Y$_{2}$CN$_{2}$O$_{2}$ in P-3m1 (+1.5% biaxial strain parallel to (0001)) was studied in DD-RSH-CAM, where its calculated band gap equals 6.1 eV.
BiZnRb in P-6m2 was studied in GGA-PBEsol, where its bulk modulus equals 23 GPa.
Within rev-vdW-DF2, In$_{2}$Sn$_{2}$STe$_{4}$ in P-3m1 is found to have a volume of 30 Å³ per atom.
Si5CGe4 in I-4m2 (at 12 GPa) was studied in r²SCAN, where its volume equals 17 Å³ per atom.
ordered In$_{0.5}$Al$_{0.5}$Te in Pnma was studied in GGA-PBEsol, where its lowest optical phonon at the zone centre (negative if imaginary) equals 20.09 cm⁻¹.
Within GGA-PBEsol, TiSiC$_{2}$ in P6$_{3}$mc is found to have a volume of 12 Å³ per atom.
Within GGA-PBEsol, InAuMg in F-43m is found to have a bulk modulus of 73 GPa.
ordered InSbTe$_{1.5}$Se$_{1.5}$ in Pm was studied in HSE06+D3(BJ), where its volume equals 28 Å³ per atom.
half-Heusler PdTiGe (ε$_{biax}$ = +1.5% in the (110) plane, all other strains zero) was studied in HSE06, where its calculated smallest direct gap equals 1.900 eV, its energy relative to the unstrained cell equals 8.395 meV/atom and its mean in-plane stress, positive in tension equals 4.857 GPa.
Ta$_{3}$NaLi$_{2}$O$_{9}$ in P-3m1 was studied in r²SCAN+D3(BJ)-ATM, where its volume equals 12 Å³ per atom.
P$_{2}$SSe$_{2}$ in C2/m was studied in LDA, where its energy of formation equals -0.1 eV per atom.
Within GGA-PBEsol, La2PdGe in Amm2 is found to have a calculated band gap of 0.0 eV.
Within r²SCAN+D3(BJ), lithium niobate-type TiMgO$_{3}$ is found to have a volume of 10 Å³ per atom. Experiment gives TiMgO3 (R-3) a volume of 10.25 Å³/atom (diffraction).
Within HSE06, Hg2SSe4TeZn4 in C2 (+1.2% shear strain between [100] and [010]) is found to have a lowest optical phonon at the zone centre (negative if imaginary) of 24.93 cm⁻¹.
Within vdW-DF-cx, Rh$_{2}$NiTi$_{3}$ in P4/mmm (remark: doubtful: it includes the strain energy of another functional's geometry) is found to have an energy of formation of -0.6 eV per atom.
IrLiS$_{2}$ in R-3m was studied in LDA, where its calculated smallest direct gap equals 1.024 eV.
Ag$_{2}$BeI$_{3}$Br in Cm was studied in GGA-PBEsol (remark: without LO-TO splitting), where its top optical phonon equals 479 cm⁻¹.
Within r²SCAN, GaInZnTe$_{4}$ in I-4 (remark: doubtful) is found to have a mean electron mass of 0.14 electron masses.
ordered Mg$_{0.5}$Cd$_{0.25}$Zn$_{0.25}$Se in Cm (+1.6% biaxial strain parallel to (001)) was studied in r²SCAN, where its energy relative to the unstrained cell equals 2.880 meV/atom and its mean in-plane stress, positive in tension equals 1.094 GPa.
Within GGA-PBEsol, InSbO$_{4}$ in I4$_{1}$/amd (remark: without LO-TO splitting) is found to have a top optical phonon of 805 cm⁻¹.
TiBaAs$_{2}$ in P6$_{3}$/mmc (+2.4% biaxial strain parallel to (0001)) was studied in HISS, where its lowest optical phonon at the zone centre (negative if imaginary) equals 66.29 cm⁻¹.
Within RPA@r²SCAN, AlNb$_{2}$ in I4/mmm is found to have an energy of formation of -0.2 eV per atom.
Zn$_{4}$Mo in Im-3m was studied in WC, where its energy of formation equals 0.8 eV per atom.
Within r²SCAN, RuGe in Pm-3m is found to have a volume of 14 Å³ per atom.